Simulation summary

Fe1 Ni6 Pt2 [C2/m, #12] / EAM (force field) / atomic volume 12 Å^3/atom
Ag3 Cu3 Sb2 Sn2 [Pm, #6] / vdW-DF2 / atomic volume 23 Å^3/atom
1T-TiS2 [P-3m1] / LDA / atomic volume 17 Å^3/atom; vs observed: volume = 18.96 Å³/atom (diffraction)
Fe1 H1 Ti1 [Pmma, #51] / r2SCAN+rVV10 (remark: doubtful: the cells may be in different spin or electronic states, so their differences needn't come from the stated change) / atomic volume 9 Å^3/atom
P1 Pt1 S1 [P213, #198] / PET-OMat-S (machine-learned potential) / atomic volume 17 Å^3/atom
Al3 Ga1 P2 Sb2 [Pm, #6] / PBEsol / atomic volume 24 Å^3/atom
Cr1 V3 [P4/mmm, #123] / r²SCAN / atomic volume 13 Å^3/atom
W2Co [I4/mcm] / r²SCAN / atomic volume 14 Å^3/atom
Cd6 S5 Se1 [Cm, #8] / PBEsol / atomic volume 25 Å^3/atom
Ge2 Mg1 Sr1 Zn1 [I-4m2, #119] / r2SCAN+SOC / atomic volume 22 Å^3/atom
Nb1 Ni2 Rh1 [P4/mmm, #123] / MACE-MPA-0 (machine-learned potential) / atomic volume 13 Å^3/atom
O3 Se1 Sr1 [P21/m, #11] / PBEsol / atomic volume 15 Å^3/atom; vs observed: volume = 15.29 Å³/atom (295 K, diffraction)
Ba1 Sn2 Te3 [C2/m, #12] / PBEsol / atomic volume 35 Å^3/atom
C2 Si1 Ta1 [P1, #1] / SevenNet-l3i5 (machine-learned potential) / atomic volume 12 Å^3/atom
Au2 Cu3 Ni4 [C2/m, #12] / PBEsol / atomic volume 12 Å^3/atom
Cs2KRbMg2Cd2Sb4 [Fmm2] / PBEsol / atomic volume 34 Å^3/atom